Within HISS, MgLa3S (space group #47) is found to have a softest optical mode frequency at q = 0 (negative if unstable) of 43.63 1/cm.
Within r2SCAN0, ordered Si0.5Ge0.5 (space group #95) is found to have a computed electronic band gap of 1.67 eV. Measurements on Si0.5Ge0.5 (alloy, amorphous) find an optical gap of 1.45 eV (film, hydrogenated a-Si,Ge:H, about 50 at.% Ge, glow discharge, Tauc plot).
Within DFT (PBEsol), Ga2S3 (gallium sesquisulfide) (space group #109) (+2% strain along [001], no Poisson relaxation) is found to have a mh* (harmonic average over directions) of 0.608 m0, an E_strained − E_unstrained of 1.177 meV atom⁻¹ and a stress along the uniaxial loading direction (positive for tension) of 1.027 GPa.
Within PET-OMat-S (machine-learned potential), NbCo4Al (space group #216) is found to have a softest optical mode frequency at q = 0 (negative if unstable) of -35.39 1/cm.
Within DFT (PBEsol), RuPtP (space group #216) is found to have an E_f of -0.50 eV atom⁻¹.
Within PET-OMat-S (machine-learned potential), LiNbCoAl (space group #216) (uniaxial [110] strain of -1.6%) is found to have an E_strained − E_unstrained of 2.528 meV atom⁻¹ and a stress along the uniaxial loading direction (positive for tension) of -3.745 GPa.
Within r2SCAN meta-GGA, MnSn2TaO8 (space group #44) is found to have a magnetic moment per atom of 0.33 μB/atom.
Within DFT (PBEsol), Ni4Cd3Al (space group #139) is found to have a softest optical mode frequency at q = 0 (negative if unstable) of 95.35 1/cm.
CaLaCo4As4 (space group #123) was studied in PBEsol+SOC, where its D(E) averaged from about 0.2 eV below to about 0.2 eV above EF equals 0.595 states/eV per atom, its highest spin magnetic moment among all atomic sites equals 0.724 μ_B and its magnitude of the largest atomic orbital magnetic moment equals 0.043 μ_B.
NbPd (space group #10) was studied in DFT (PBEsol), where its mean atomic volume equals 15.7 Å³ per atom.
Within DFT (PBEsol), TlAgPtF6 (space group #149) (remark: without LO-TO splitting) is found to have a maximum zone-center phonon frequency (no LO-TO splitting) of 551 1/cm.
Cs2BaCdAs2 (space group Pccm) was studied in DFT (PBEsol), where its mean atomic volume equals 36.4 Å³ per atom.
Ba2TlPCl2 (space group #187) (biaxial ε∥ = +3%, (0001) plane) was studied in DFT-LDA (remark: doubtful), where its mh* (harmonic average over directions) equals 0.916 m0.
Within PET-OMat-S (machine-learned potential), NaScTe2 (space group #166) is found to have an incompressibility of 32 GPa.
Nb2Ti2BiSb (space group #107) was studied in r2SCAN meta-GGA (remark: without LO-TO splitting), where its maximum zone-center phonon frequency (no LO-TO splitting) equals 284 1/cm.
CuHg2InS4 (space group #8) was studied in vdW-DF-C09, where its E_f equals -0.56 eV atom⁻¹.
C5H3At2N (space group #42) (with the lattice vectors of C5H3I2N) was studied in r2SCAN+D3(BJ), where its mean nearest-neighbour (NN) spacing equals 1.354 Å and its average first-shell bond length around the At site equals 2.222 Å.
Within vdW-DF2, Ba2YInAg2S2Se4 (space group C2/m) (+0.75% uniaxial strain along [100]) is found to have a computed minimum vertical band gap of 0.518 eV.
Within DFT (PBEsol), W2RuAg (space group #25) (under an applied pressure of 4 GPa) is found to have a mean atomic volume of 14.9 Å³ per atom.
Within DFT (PBEsol), La2MnZnAs2S2 (space group #115) is found to have an E_f of -1.08 eV atom⁻¹.
Within DFT (PBEsol), Pt2Co5Ni3 (space group #156) (under an applied pressure of 20 GPa) is found to have a magnetic moment per atom of 1.08 μB/atom.
Nb2Cu (space group I4/mcm) (on the lattice of Nb2Pt) was studied in r2SCAN meta-GGA, where its D(E) averaged from about 0.2 eV below to about 0.2 eV above EF equals 1.168 states/eV per atom.
Within DFT-LDA, rock-salt NbC (space group Fm-3m) (-1.6% biaxial strain in the (110) plane) is found to have a D(E) averaged from about 0.2 eV below to about 0.2 eV above EF of 0.362 states/eV per atom and a ⟨vF⟩ of 8.080 10⁵ m/s.
Within HSE06 hybrid DFT, alpha-germanium monoselenide (space group #62) is found to have a computed electronic band gap of 1.40 eV. In the lab, it shows a band gap of 1.2 eV (optical).
Zr2RuGe2 (space group #127) was studied in DFT (PBEsol), where its softest optical mode frequency at q = 0 (negative if unstable) equals -35.31 1/cm.
4H-zinc(II) sulfide (space group #186) was studied in PET-MAD-S 1.6 (machine-learned potential), where its mean atomic volume equals 19.6 Å³ per atom. In experiments on it, the volume is 19.81 Å³/atom (4-layer polytype, diffraction).
Within r2SCAN meta-GGA, Sn2Pb9Si5 (space group #160) is found to have a mean atomic volume of 28.5 Å³ per atom.
Ni5In2 (space group #66) (biaxial ε∥ = +3%, (001) plane) was studied in r2SCAN meta-GGA, where its d_max from In to its first coordination shell equals 2.790 Å and its perpendicular strain ε⊥ along the (001) normal equals -2.487 %.
Within HSE06 hybrid DFT, Li2LaYS4 (space group #119) is found to have an E_f of -2.01 eV atom⁻¹.
Within WC, Ni5Ag4 (space group #139) is found to have a magnetic moment per atom of 0.24 μB/atom.
Within r2SCAN meta-GGA, HfSnPt2S8 (space group #12) (ordered, space group C2/m, 33% unlike pairs) is found to have an E_f of -0.79 eV atom⁻¹.
C6F4I2 (space group #14) was studied in HSE06+D3(BJ) (remark: doubtful: it includes the strain energy of another functional's geometry), where its E_f equals -0.56 eV atom⁻¹.